Rb2ZrF6 in Immm; r²SCAN; volume 17.2 Å³/atom; vs experiment: Rb2ZrF6 (P-3m1): volume 17.60 Å³/atom (diffraction)